Computed values

Crystal & Symmetry & Case & Method & Remark & Result & observed \\
\hline
trigonal Pd2 Se3 Tl1 & P-3m1 & Cu substitutional on Pd (Cu_Pd) (6-fold site), 1 in every 12 substituted & GGA-PBEsol & doubtful: it relaxed to a cell whose proportions differ from the given one's by over 8% & ΔE_sub 0.81 eV & - \\
tetragonal ordered GaP0.2As0.4Sb0.4 & I-4m2 & - & r2SCAN meta-GGA & - & average electron effective mass 0.05 m0 & - \\
rhombohedral Br4 Ra1 Sr1 & R-3m & Na substitutional on Sr (Na_Sr), 1 in every 4 substituted & HSE06 hybrid DFT & doubtful: the moment doesn't fit the electron count, so bands are partly filled on this k-mesh & calculated largest gap near EF 4.992 eV; calculated occupied-unoccupied gap 0.000 eV; total spin magnetic moment of the cell 0.758 μB; largest on-site spin moment 0.065 μB & - \\
rhombohedral Co4 Ga3 Mg1 & R-3m & - & GGA-PBEsol & without LO-TO splitting & ω_max(Γ) 362 cm⁻¹ & - \\
rhombohedral Cu1 In4 Pt2(11-20) surface & R-3m & 10.7 Å slab & r2SCAN meta-GGA & - & surface energy σ 0.94 J m⁻² & - \\
trigonal C1 Cs1 & P31m & - & r2SCANh & - & calculated largest gap near EF 3.981 eV; calculated occupied-unoccupied gap 3.981 eV & - \\
tetragonal Ag3 Sc4 Zr1 & P4/mmm & Au substitutional on Ag (Au_Ag) (14-fold site), 1 in every 12 substituted & r2SCAN meta-GGA & - & average DOS within approximately ±0.4 eV of the Fermi level 0.988 states/eV per atom & - \\
TlCuTiTe3 & P21/m & - & HSEsol & - & calculated energy gap 0.54 eV & - \\
Ge5 S6 Sn1 & - & nanosheet & GGA-PBEsol & doubtful & E_vac − E_CBM 3.43 eV & - \\
orthorhombic germanium selenide & - & C substitutional on Se (C_Se), 1 in every 16 substituted & optB86b-vdW & - & calculated largest gap near EF 0.792 eV; calculated occupied-unoccupied gap 0.792 eV & undoped GeSe (Pnma): band gap 1.2 eV (optical) \\
Ti6CSb2 & Fm-3m & (111) surface, 14.3 Å film & r2SCAN+D3(BJ)+SOC & - & average DOS within approximately ±0.2 eV of the Fermi level 0.950 states/eV per atom & - \\
monoclinic Ga2 In3 N2 Sb3 & C2 & - & PBEsol+D3(BJ) & doubtful: it includes the strain energy of another functional's geometry & enthalpy of formation -0.05 eV/atom & - \\
WCoNi2 & I-4m2 & neutral Ni vacancy (site 1 of 2), 32-atom cell, from the pure elements & SevenNet-0 (machine-learned potential) & - & formation energy 1.79 eV & - \\
tetragonal Hf1 Si3 Ta4(101) surface & I4/mcm & 11.3 Å slab & HISS & - & calculated energy gap 0.00 eV & - \\
tetragonal tin monoxide & - & Co substitutional on Sn (Co_Sn), 1 in every 16 substituted & r2SCAN meta-GGA & doubtful: it includes the strain energy of another functional's geometry & ΔE_sub 1.16 eV & - \\
trigonal Al1 C1 N1 Nb1 & P3m1 & neutral Nb interstitial (Nb_i), 36 atoms per supercell & r2SCAN meta-GGA & - & maximum atomic displacement in the host lattice 1.931 Å & - \\